Calculated properties

[r²SCAN] Ruddlesden-Popper RuBa2O4: calculated band gap = 0.0 eV
[HSE06] Gd2Ti0.25Sn1.75O7 in Fd-3m, random alloy: calculated band gap = 4.7 eV
[r²SCAN] FeTi2Si2 in C2/m, monoclinic: calculated band gap = 0.0 eV
[HSE06] GaxIn1−xSb (x = 0.378) in F-43m, cubic, random substitutional alloy: calculated band gap = 0.5 eV
[HSE06] Zr(S1−xOx)2 (x = 0.372) in P-3m1, trigonal, random substitutional alloy (remark: The cell didn't keep the structure that is given, since its atoms lie 0.35 Å (rms) from their sites, so its values are those of a distorted form): calculated band gap = 2.4 eV
[HSE06] TixV1−xO2 (x = 0.938) in Pbca, orthorhombic, random substitutional alloy: calculated band gap = 3.0 eV
[r²SCAN+rVV10] CaPdCl6 in P-31c: calculated band gap = 1.9 eV
[HSE06] Sr0.7Ba2.3V2O8 in R-3m, rhombohedral, random substitutional alloy: calculated band gap = 5.3 eV
[HSE06] CdGe(As1−xPx)2 (x = 0.375) in I-42d, tetragonal, random substitutional alloy: calculated band gap = 0.9 eV
[r²SCAN+rVV10] C9H4ClErN2O8 in P-1, triclinic (remark: 4f levels left out): calculated band gap = 3.2 eV
[HSE06] ZnGe0.357Si0.643As2 in I-42d, random alloy: calculated band gap = 1.6 eV
[r²SCAN] monoclinic ZrO2 in P21/c: calculated band gap = 4.2 eV; vs measured: band gap 5.5 eV
[r²SCAN+rVV10] NiSc7Br12 in R-3: calculated band gap = 0.3 eV
[r²SCAN] NiPS in P213: calculated band gap = 0.0 eV
[r²SCAN] FeTi2(PO4)3 in R-3c: calculated band gap = 0.1 eV
[HSE06] Cu2CdSi0.25Ge0.75S4 in Pmn21, orthorhombic, random substitutional alloy: calculated band gap = 1.8 eV
[HSE06] MoS1.767Te0.233 in P63/mmc, random alloy: calculated band gap = 1.5 eV
[r²SCAN+rVV10] VTe4 in P4/mcc: calculated band gap = 0.2 eV
[HSE06] (GdxBi1−x)2Sn2O7 (x = 0.375) in Fd-3m, cubic, random substitutional alloy (remark: The cell didn't keep the structure that is given, since the atoms of one kind of site moved 0.27 Å together, so its values are those of a distorted form): calculated band gap = 4.3 eV
[HSE06] PbTe1−xSex (x = 0.629) in Fm-3m, cubic, random substitutional alloy: calculated band gap = 0.9 eV
[HSE06] CuAl0.75In0.25Se2 in I-42d, random alloy: calculated band gap = 1.8 eV
[r²SCAN] rock salt YSe: calculated band gap = 0.0 eV; vs measured: band gap 0 eV (a metal, no gap)